SrMgIn3 (I-4m2): calculated and measured properties

Lattice constant c
- calculated, r2SCAN: 12.64 Å
- lab: 12.629 Å (single crystal, single-crystal X-ray diffraction)

Lattice constant a
- calculated, r2SCAN: 4.701 Å
- lab: 4.689 Å (single crystal, single-crystal X-ray diffraction)